Simulation summary

Crystal, Space group, System, Theory, Result, observed
monoclinic Cr3BeO6, P21, -, r²SCAN+U, maximum magnetic moment on an individual atom 2.37 μ_B; saturation magnetization 1.01 T; abs(P(EF)) 100 %; energy by which FM order is favored over the best competing order 6 meV per magnetic atom, -
Hf6FeAl2, P-62m, -, r2SCAN meta-GGA, atomic volume 19.5 A^3/atom, -
hexagonal HfHgF6, P-6, -, HSE06 hybrid DFT, calculated direct band gap 5.73 eV, -
hexagonal Mn2PbBaO6, P63mc, -, r2SCAN meta-GGA, mass density 7.38 g/cm^3; energy of cohesion 4.97 eV/atom, -
Cu2B3PS4, P1, -, DFT (PBE), mass density 3.83 g/cm^3; decomposition energy (negative if stable) 94 meV atom⁻¹; energy of cohesion 4.42 eV/atom, -
half-Heusler TiNiSn, F-43m, -, r2SCAN meta-GGA, mass density 7.27 g/cm^3; energy of cohesion 4.78 eV/atom, "density = 7.14 g/cm³ (AgAsMg type, powder, X-ray density)"
triclinic Nb2I6Cl, P-1, -, HSE06 hybrid DFT, calculated direct band gap 0.60 eV, -
CsCdSb, P4/nmm, -, r²SCAN+rVV10, net magnetic moment μ 0.00 μ_B/atom, -
ε-FeO(OH), Pmn21, -, r²SCAN+U, net magnetic moment μ 0.00 μ_B/atom, -
tetragonal AgTlF6, P4/mnc, -, HSE06 hybrid DFT, calculated energy gap 3.15 eV, -
Ti2O3, Immm, -, DFT (PBEsol), atomic volume 10.3 A^3/atom, Ti2O3 (R-3c): volume = 10.44 Å³/atom (diffraction)
rhombohedral Hg3Si5Te12, R3, non-spin-polarized, DFT (PBE), calculated energy gap 1.69 eV, -
tetragonal CuBS2, P-4m2, -, r²SCAN+rVV10, formation energy from the elements -0.38 eV/atom, -
tetragonal Nb13Ti4, I4/m, -, r2SCAN meta-GGA, mass density 7.68 g/cm^3; decomposition energy (negative if stable) 26 meV atom⁻¹; energy of cohesion 5.99 eV/atom; density of states at the Fermi energy 1.38 per eV per atom, -
tetragonal VRbO2, I-42d, -, r²SCAN+U, atomic volume 17.0 A^3/atom, -
LaAu2, P6/mmm, -, r2SCAN meta-GGA, net magnetic moment μ 0.00 μ_B/atom, -
monoclinic OsGaSrO5, C2/c, -, r2SCAN meta-GGA, mass density 6.79 g/cm^3; energy of cohesion 5.40 eV/atom, -
orthorhombic CuHfSi, Pnma, -, DFT (PBE), mass density 9.78 g/cm^3; decomposition energy (negative if stable) -41 meV atom⁻¹; energy of cohesion 5.44 eV/atom; density of states at the Fermi energy 0.44 per eV per atom, -
hexagonal MgNa6Se4, P63mc, -, r2SCAN meta-GGA, atomic volume 25.1 A^3/atom, -
orthorhombic Al2CaO4, Cmcm, -, HSE06 hybrid DFT, calculated energy gap 6.27 eV, -
monoclinic IrO2F2, P21/c, -, r2SCAN meta-GGA, mass density 7.17 g/cm^3; decomposition energy (negative if stable) 81 meV atom⁻¹; energy of cohesion 3.98 eV/atom; density of states at the Fermi energy 0.13 per eV per atom, -
cubic AlKS2, P-43m, -, r2SCAN meta-GGA, formation energy from the elements -1.37 eV/atom, -
CoBe4Si, F-43m, -, anisotropic Eliashberg theory in PBEsol, critical temperature within the anisotropic Migdal–Eliashberg formalism 0.7 K, -
monoclinic MgGeO4H2, P21/c, -, r2SCAN meta-GGA, net magnetic moment μ 0.00 μ_B/atom, -